{"compound": "Cu₂Ti₃O₈", "space_group": "C2/m", "method": "r2SCAN meta-GGA", "computed Eg [eV]": 0.80}
{"compound": "Na₂BaBe₂F₈", "space_group": "R-3m", "method": "HSE06 hybrid DFT", "ρ_calc [g cm⁻³]": 3.603, "average distance from each atom to its closest neighbor [Å]": 1.769, "length of lattice vector a [Å]": 5.311, "cell length c [Å]": 20.00, "average distance from the Ba site to its 6 nearest neighbors [Å]": 2.637}
{"compound": "InGa4AlN6", "space_group": "P3", "method": "MVS", "photon energy at which the absorption coefficient reaches 10 μm⁻¹ [eV]": 4.078, "optical reflectivity at a wavelength of 589 nm [%]": 16.18, "index of refraction at 589 nm": 2.346, "imaginary refractive index (589 nm)": 0.000, "index of refraction at 193 nm": 2.780, "imaginary refractive index (193 nm)": 0.926}
{"compound": "HfZrVS6", "space_group": "P3m1", "method": "MACE-MPA-0+D3(BJ) (machine-learned potential)", "formation energy from the elements [eV atom⁻¹]": -1.36}
{"compound": "PbNiBiF", "space_group": "P4/nmm", "system": "[001] axis strained uniaxially by -0.75%", "method": "HSE06 hybrid DFT", "remark": "doubtful: the k-mesh, or the interpolation on it, may be too coarse", "average DOS within approximately ±0.2 eV of the Fermi level [states/eV per atom]": 0.390}
{"compound": "La4NiPdN4", "space_group": "Cmmm", "system": "+3.6% biaxial strain in the (001) plane", "method": "PBEsol+DMFT", "largest lasting magnetic moment of any d shell in the paramagnetic regime [μ_B]": 0.000, "largest instantaneous d-shell magnetic moment [μ_B]": 0.767}
{"compound": "Cu₃AgZn₂Si₂Te₈", "space_group": "C2", "method": "M08-SO", "computed smallest valence-to-conduction band gap at the same k-point [eV]": 2.986}
{"compound": "YSb", "space_group": "P4/mmm", "method": "GGA-PBEsol", "remark": "without LO-TO splitting", "top zone-centre optical mode [cm^-1]": 116}
{"compound": "MgZrRuRh", "space_group": "P-43m", "method": "GGA-PBEsol", "average DOS within approximately ±0.4 eV of the Fermi level [states/eV per atom]": 0.482, "polycrystalline shear modulus in the Voigt-Reuss-Hill approximation [GPa]": 76.21, "polycrystalline Young's modulus (Hill) [GPa]": 196.7, "highest Γ-point phonon frequency of the simulation cell [cm^-1]": 317.0, "νH": 0.291, "aggregate compressional wave velocity VP [km s⁻¹]": 5.556}
{"compound": "PbSnMgTe3", "space_group": "Imm2", "system": "+3% biaxial strain in the (100) plane, other dimensions held", "method": "SCAN0", "computed smallest valence-to-conduction band gap at the same k-point [eV]": 1.908}
{"compound": "Nb₂AlN", "space_group": "P6₃/mmc", "system": "(10-10) biaxial strain, ε = -2.4%", "method": "GGA-PBEsol", "V/N [Å3/atom]": 13.4}
{"compound": "CBr₂O₄", "space_group": "Pna2₁", "method": "rVV10", "remark": "doubtful", "reciprocal of the direction-averaged inverse hole effective mass [m0]": 3.261}
{"compound": "Ti2CrSi6", "space_group": "C222", "system": "on the lattice of V2CrSi6", "method": "BEEF-vdW", "average DOS within approximately ±0.2 eV of the Fermi level [states/eV per atom]": 0.343}
{"compound": "Al7Mn2", "space_group": "C2/m", "method": "r2SCAN meta-GGA", "ρ_calc [g cm⁻³]": 3.856, "average distance from each atom to its closest neighbor [Å]": 2.665, "length of lattice vector a [Å]": 8.745, "b [Å]": 3.760, "cell length c [Å]": 8.284, "angle β between the conventional lattice vectors a and c [deg]": 109.1}
{"compound": "Y₄CoRhPd", "space_group": "P2/m", "method": "HSEsol+SOC", "average DOS within approximately ±0.4 eV of the Fermi level [states/eV per atom]": 0.413}
{"compound": "Tl3AsSe3", "space_group": "R3m", "method": "GW (G0W0@PBEsol)", "computed Eg [eV]": 0.70, "experiment": "band gap = 1.3 eV"}
{"compound": "ε-bismuth oxide", "system": "[100] axis strained uniaxially by +2%", "method": "HSE06 hybrid DFT", "photon energy at which the absorption coefficient reaches 10 μm⁻¹ [eV]": 4.124, "optical reflectivity at a wavelength of 589 nm [%]": 15.61, "index of refraction at 589 nm": 2.306, "imaginary refractive index (589 nm)": 0.000, "index of refraction at 193 nm": 2.452, "imaginary refractive index (193 nm)": 1.541, "experiment": "unstrained Bi2O3 (cubic): refractive index = 2.42 (at 589 nm)"}
{"compound": "Na₃Ag₃As₂", "space_group": "R-3m", "method": "HSE06 hybrid DFT", "V/N [Å3/atom]": 23.7}
{"compound": "C₂F₆Hg₂O₆S₂", "space_group": "P-1", "method": "HSE06+D3(BJ)", "V/N [Å3/atom]": 15.3, "experiment": "volume = 15.53 Å³/atom (diffraction)"}
{"compound": "Sr₂CoAl₂O₆", "space_group": "C2/m", "method": "GGA-PBEsol", "maximum local spin moment [μ_B]": 2.561}
{"compound": "V₃C", "space_group": "Pmmn", "method": "PET-OMAD-S (machine-learned potential)", "formation energy from the elements [eV atom⁻¹]": -0.35}
{"compound": "cubic zirconia", "space_group": "Fm-3m", "method": "HSE06@PBE", "computed Eg [eV]": 5.42, "experiment": "band gap = 5.8 eV (cubic fluorite, indirect)"}
{"compound": "Cs2CaZn2S4", "space_group": "C2/m", "system": "on the lattice of Cs2CaCd2S4", "method": "r2SCAN meta-GGA", "polycrystalline shear modulus in the Voigt-Reuss-Hill approximation [GPa]": 12.91, "polycrystalline Young's modulus (Hill) [GPa]": 31.49, "νH": 0.219, "aggregate compressional wave velocity VP [km s⁻¹]": 3.177, "polycrystalline transverse sound velocity [km s⁻¹]": 1.905}
{"compound": "BaScB₂O₆", "space_group": "R-3", "system": "[1-100] axis strained uniaxially by -1%", "method": "GGA-PBEsol", "V/N [Å3/atom]": 12.9}